{"formula": "orthorhombic NaBF4", "xc": "PBE0@PBE", "theoretical smallest direct gap [eV]": 11.01}
{"formula": "Rb3TaNb2O9", "sg": "Cm", "xc": "HSE06@PBE", "theoretical band gap [eV]": 4.1}
{"formula": "La4Y2O9", "sg": "R3", "case": "+1% biaxial (0001) strain at constant perpendicular cell length", "xc": "DFT-PBEsol", "remark": "without LO-TO splitting", "top optical phonon [cm⁻¹]": 530}
{"formula": "Nd2Li3Ag", "sg": "R-3m", "case": "+3% strain applied along the [0001] axis", "xc": "DFT-r2SCAN", "density of states within about 0.2 eV of the Fermi level [states/eV per atom]": 1.423, "spin polarisation near the Fermi level [%]": 75.51, "largest spin moment on one atom [μB]": 3.272}
{"formula": "YSc2Al2N5", "sg": "R3m", "xc": "DFT-PBE", "lattice constant a [Å]": 3.148, "lattice constant c [Å]": 38.18, "density [g/cm³]": 4.602, "mean distance to the nearest neighbour [Å]": 2.190, "shortest distance from Al to its first shell of neighbours [Å]": 2.133, "longest distance from Al to its first shell of neighbours [Å]": 2.145}
{"formula": "GaAlN2", "sg": "P3m1", "case": "at 5 GPa", "xc": "HSE06@PBE", "theoretical smallest direct gap [eV]": 4.310}
{"formula": "Na12In2CuAgO8", "sg": "Amm2", "xc": "DFT-PBE", "volume [Å³ per atom]": 19}
{"formula": "Ba2ZrSnO6", "sg": "Fm-3m", "case": "+0.75% strain applied along the [111] axis", "xc": "PET-OMAD-S (machine-learned potential)", "energy relative to the unstrained cell [meV/atom]": 0.533, "uniaxial stress, positive in tension [GPa]": 1.585}
{"formula": "Cd4Al6O12S", "sg": "I-43m", "case": "-3% uniaxial strain along [111], other dimensions held", "xc": "DFT-PBE", "mean electron mass [electron masses]": 0.38}
{"formula": "Al4TeSe2S", "sg": "P3m1", "case": "biaxial ε_∥ = -0.75%, (0001) plane", "xc": "PBE+D3(BJ)", "lowest optical phonon at the zone centre (negative if imaginary) [cm⁻¹]": 22.13, "mean electronic relative permittivity": 7.208, "long-wavelength refractive index (mean over directions)": 2.685}
{"formula": "YAlN2", "sg": "R-3m", "xc": "HSE06@PBE", "theoretical band gap [eV]": 1.9}
{"formula": "Si7C3", "sg": "R3m", "xc": "BLYP", "elastic constant C33 [GPa]": 298.3, "elastic constant C44 [GPa]": 70.00, "Poisson's ratio (Hill average)": 0.214, "Vickers hardness (empirical estimate) [GPa]": 10.99, "longitudinal speed of sound in a polycrystal [km/s]": 8.739, "transverse speed of sound in a polycrystal [km/s]": 5.274}
{"formula": "HfGe2NbO8", "sg": "C222", "case": "+2.4% strain applied along the [010] axis", "xc": "PET-OMat-S (machine-learned potential)", "volume [Å³ per atom]": 13}
{"formula": "Ba2SrTi3O9", "sg": "Cm", "case": "biaxial ε_∥ = +0.75%, (001) plane", "xc": "DFT-PBEsol", "volume [Å³ per atom]": 13}
{"formula": "TiSiC2", "sg": "P3m1", "xc": "SevenNet-0 (machine-learned potential)", "elastic constant C44 [GPa]": 34.68, "Poisson's ratio (Hill average)": 0.377, "longitudinal speed of sound in a polycrystal [km/s]": 9.155, "transverse speed of sound in a polycrystal [km/s]": 4.064, "elastic Debye temperature [K]": 601.9}
{"formula": "CoZnOTe", "sg": "P3m1", "xc": "DFT-PBEsol", "density of states within about 0.2 eV of the Fermi level [states/eV per atom]": 0.716, "mean Fermi velocity [10⁵ m/s]": 2.938, "spin polarisation near the Fermi level [%]": -78.06, "largest spin moment on one atom [μB]": 2.161}
{"formula": "wurtzite MgTe", "sg": "P63mc", "case": "biaxial ε_∥ = +0.5%, (0001) plane", "xc": "DFT-PBE", "static permittivity": 8, "observed": "unstrained MgTe (β, wurtzite, P63mc): static permittivity = 6.1"}
{"formula": "BiPTa2O4S4", "case": "ultrathin sheet", "xc": "DFT-HSE06", "remark": "doubtful", "ionization potential [eV]": 6.9}
{"formula": "Ag", "xc": "CHGNet 0.3.0 (machine-learned potential)", "shear modulus (Hill average) [GPa]": 16.84, "Young's modulus (Hill average) [GPa]": 46.96, "elastic constant C11 [GPa]": 87.57, "elastic constant C12 [GPa]": 66.98, "elastic constant C44 [GPa]": 23.43, "Poisson's ratio (Hill average)": 0.394, "observed": "shear modulus = 27 GPa (approximate), Young's modulus = 75 GPa (annealed), C11 = 124 GPa (single crystal, 300 K), C12 = 93 GPa (single crystal, 300 K), C44 = 46.1 GPa (A1, single crystal, 298 K, adiabatic), Poisson's ratio = 0.367 (isotropic)"}
{"formula": "Ca2Sc2CAs2", "sg": "P-6m2", "case": "+2.4% strain applied along the [0001] axis", "xc": "PET-MAD-S 1.6 (machine-learned potential)", "remark": "without LO-TO splitting", "top optical phonon [cm⁻¹]": 389}
{"formula": "SnSiC2", "sg": "P63mc", "case": "-2.4% biaxial strain in the (0001) plane, other dimensions held", "xc": "GW (G0W0@PBE)", "theoretical smallest direct gap [eV]": 2.858}
{"formula": "Sb2S3", "sg": "Pnma", "case": "+1.5% strain applied along the [010] axis", "xc": "CHGNet 0.3.0+D3(BJ) (machine-learned potential)", "remark": "without LO-TO splitting", "top optical phonon [cm⁻¹]": 241}
{"formula": "YTaO4", "sg": "P-4m2", "xc": "revTPSS", "volume [Å³ per atom]": 11, "observed": "YTaO4 (P2/c): volume = 12.21 Å³/atom (diffraction)"}
{"formula": "BaAgAs", "sg": "P63/mmc", "case": "+3% biaxial strain in the (10-10) plane, other dimensions held", "xc": "MACE-MPA-0 (machine-learned potential)", "energy relative to the unstrained cell [meV/atom]": 13.78, "mean in-plane stress, positive in tension [GPa]": 2.410}
{"formula": "HfTiO4", "sg": "P-4m2", "case": "at a pressure of 10 GPa", "xc": "SevenNet-0 (machine-learned potential)", "volume [Å³ per atom]": 10}
{"formula": "SnHgTeSe", "case": "ultrathin sheet, uniaxial strain ε_yy = +1.5%, y in-plane and ⊥ shortest lattice vector", "xc": "DFT-PBE", "energy relative to the unstrained cell [meV/atom]": 1.464, "uniaxial stress, positive in tension [N/m]": 0.711}
{"formula": "BaSrZrHfO6", "sg": "Pmmm", "case": "at a pressure of 5 GPa", "xc": "PBE0@PBE", "theoretical band gap [eV]": 6.0}
{"formula": "GeC", "sg": "P63/mmc", "xc": "DFT (LDA)", "energy of formation [eV per atom]": 1.0}
{"formula": "NbVN2", "sg": "P-6m2", "xc": "PET-OMAD-S (machine-learned potential)", "volume [Å³ per atom]": 10}
{"formula": "Cd2SSe", "case": "ultrathin sheet", "xc": "SCAN", "remark": "doubtful", "ionization potential [eV]": 5.1}
{"formula": "Co6AsP", "sg": "C2", "case": "biaxial ε_∥ = -1.5%, (010) plane", "xc": "PET-OMat-S (machine-learned potential)", "volume [Å³ per atom]": 11}
{"formula": "CoPd2Ni3", "sg": "C2", "case": "-2% strain applied along the [001] axis", "xc": "EAM (force field)", "volume [Å³ per atom]": 12}